Simulation summary

According to DFT (r2SCAN), YSc(BO3)2 [R-3] has a shear modulus of 70 GPa and a Young's modulus of 184 GPa.

At the r2SCAN+rVV10 level, Si(BO$_{3}$)Cl [#147] shows a net magnetic moment of 0.00 μB/atom.

At the DFT-PBE level, TeO$_{3}$ [#227] shows a volume of 16.4 Å³/atom. In the lab, TeO3 (R-3c) shows a volume of 11.35 Å³/atom (diffraction).

According to DFT-PBEsol, LiSr$_{2}$Rh$_{3}$ [#166] (remark: the magnetic order is undecided) has a net magnetic moment of 0.00 μB/atom.

At the r2SCAN+rVV10 level, Cs$_{2}$PoI$_{6}$ [#225] shows a formation energy of -1.01 eV/atom.

At the r2SCAN+U level, Li$_{3}$FeNbO$_{5}$ [#2] shows a lesser of the donor's d share of the valence edge and the acceptor's d share of the conduction edge of 63 %.

At the DFT-PBE level, Ba(BF$_{4}$)F [#31] shows a density of 4.03 g/cm³, an energy above competing phases of 3 meV/atom and a cohesive energy of 5.37 eV/atom.

According to r2SCAN+D4, GeI$_{2}$ [#166] has a computed band gap of 2.24 eV. In the lab, GeI2 (P-3m1) shows a band gap of 2.59 eV (optical measurement).

According to DFT (r2SCAN), HfMnP [#62] has a self-consistent anisotropy field in r2SCAN of 1.9 T, a self-consistent magnetic hardness κ in r2SCAN of 1.30, a self-consistent bound on the energy product in r2SCAN of 63 kJ/m³ and a magnetisation μ0M in r2SCAN of 0.56 T.

At the DFT (r2SCAN) level, RbNa$_{2}$BO$_{3}$ [#59] shows a bulk modulus of 54 GPa.

At the r2SCANh level, CaCuO2Br [Cmcm] shows an energy above competing phases of -17 meV/atom.

At the DFT (r2SCAN) level, Ho3Mg3PdIn2H [Amm2] (remark: 4f levels left out) shows a computed band gap of 0.00 eV.